Q: What does PET-OMat-S (machine-learned potential) give for zabuyelite (Li₂CO₃) (space group C2/c) (biaxial ε∥ = -2.25%, (100) plane)?
A: The volume is 10 Å³ per atom.
In experiments on unstrained Li2CO3 (C2/c), the volume is 9.73 Å³/atom (diffraction).

Q: What does vdW-DF-cx give for orthorhombic ordered ZnS₀.₂₅Se₀.₅Te₀.₂₅ (space group Pmm2) ([100] axis strained uniaxially by -2%)?
A: The volume is 23 Å³ per atom.

Q: What does PET-OMat-S (machine-learned potential) give for orthorhombic NiCoB (space group Ima2)?
A: The bulk modulus is 257 GPa.

Task: estimate the PET-MAD-S 1.6 (machine-learned potential) result for CsCl-type AlRu (biaxial ε∥ = +1%, (111) plane) (remark: without LO-TO splitting).
Answer: highest zone-center phonon 327 cm⁻¹

Task: estimate the DFT-HSE06 result for orthorhombic ordered FeTa₀.₅Nb₀.₅O₄ (space group Imm2) (remark: not the ground state).
Answer: magnetic moment 0.8 μB per atom

Q: What does DFT-PBEsol give for MgZnTe2 (space group P-4m2) (+3% biaxial strain in the (001) plane, other dimensions held) (remark: without LO-TO splitting)?
A: The highest zone-center phonon is 250 cm⁻¹.

Task: estimate the DFT-PBE result for WC-type MoN.
Answer: volume 10 Å³ per atom
In experiments on MoN (P63mc), the volume is 10.01 Å³/atom (diffraction).

Q: What does LDA+U give for cubic TiSiO₄ (space group F4̄3m) (biaxial ε∥ = +0.75%, (001) plane)?
A: The energy relative to the unstrained cell is 0.570 meV/atom and the mean in-plane stress, positive in tension is 0.584 GPa.

Task: estimate the HSE06@PBE result for CaZnF4 (space group I41/amd).
Answer: theoretical smallest direct gap 6.667 eV

Task: estimate the PBE+D3(BJ) result for monoclinic ordered SnS₁.₇₅Se₀.₂₅ (space group Cm) ([001] axis strained uniaxially by -1%) (remark: doubtful).
Answer: hole mass (harmonic mean over directions) 0.564 m_e

Q: What does DFT-PBEsol give for cubic ScN (biaxial ε∥ = -2%, (001) plane)?
A: The volume is 11 Å³ per atom.
Experimentally, unstrained ScN (Fm-3m) has a volume of 11.46 Å³/atom (diffraction).

Task: estimate the DFT-r2SCAN result for CsCl-type InRh.
Answer: volume 17 Å³ per atom
In the lab, it shows a volume of 16.32 Å³/atom (diffraction).

Q: What does DFT-PBE give for cubic GaAgCs₂F₆ (space group Fm3̄m)?
A: The density is 5.098 g/cm³, the mean distance to the nearest neighbour is 2.264 Å, the lattice constant a is 8.988 Å and the mean distance from the Ag site to its 6 nearest neighbours is 2.534 Å.

Q: What does HSEsol give for PbMgFeH6 (space group F-43m)?
A: The theoretical band gap is 2.4 eV.

Q: What does DFT-PBEsol give for HCoSe2 (space group Cmcm)?
A: The volume is 16 Å³ per atom.

Task: estimate the DFT-PBE result for monoclinic Ni₃CoTi₄Si₄ (space group Pm) (biaxial ε∥ = +1%, (001) plane).
Answer: volume 13 Å³ per atom